Q: What does optB86b-vdW give for HPbSI (C2/m, No. 12)?
A: The volume per atom is 26 Å³ per atom.

Q: What does TPSSh give for Ag2BeS4Ti (I-42m, #121) (uniaxially strained by -1% along [100])?
A: The volume per atom is 20 Å³ per atom.

Task: estimate the PBEsol result for CoNi<sub>2</sub>Ge<sub>3</sub> (P4/mmm, No. 123).
Answer: volume per atom 12 Å³ per atom

Q: What does PBEsol give for KGaGeS<sub>4</sub> (I-4, No. 82)?
A: The volume per atom is 25 Å³ per atom.

Q: What does LDA give for niobium(II) oxide (Pm-3m, No. 221) (+2% (110) biaxial strain)?
A: The volume per atom is 12 Å³ per atom.
As measured, unstrained NbO (Pm-3m) has a volume of 12.44 Å³/atom (diffraction).

Q: What does PBEsol give for Y<sub>2</sub>Zn<sub>2</sub>AsSbO<sub>2</sub> (P4mm, No. 99)?
A: The volume per atom is 18 Å³ per atom.

Task: estimate the r2SCAN result for Sr<sub>2</sub>Lu<sub>2</sub>Cu<sub>2</sub>Se<sub>3</sub>S<sub>3</sub> (Cm, No. 8).
Answer: volume per atom 22 Å³ per atom

Task: estimate the SCAN+rVV10 result for cadmium germanium diphosphide chalcopyrite (-1% (001) biaxial strain).
Answer: volume per atom 22 Å³ per atom
When unstrained CdGeP2 (I-42d) is measured, the volume is 22.15 Å³/atom (diffraction).

Q: What does PBEsol give for LiAgSe (F-43m)?
A: The volume per atom is 19 Å³ per atom.

Q: What does r2SCAN give for K<sub>2</sub>NaTaO<sub>8</sub> (I-42m, No. 121)?
A: The volume per atom is 14 Å³ per atom.

Task: estimate the AM05 result for Ir4Ru (I4/m).
Answer: volume per atom 14 Å³ per atom

Task: estimate the PBEsol result for Cs2Mg3SiAs4 (C222).
Answer: volume per atom 28 Å³ per atom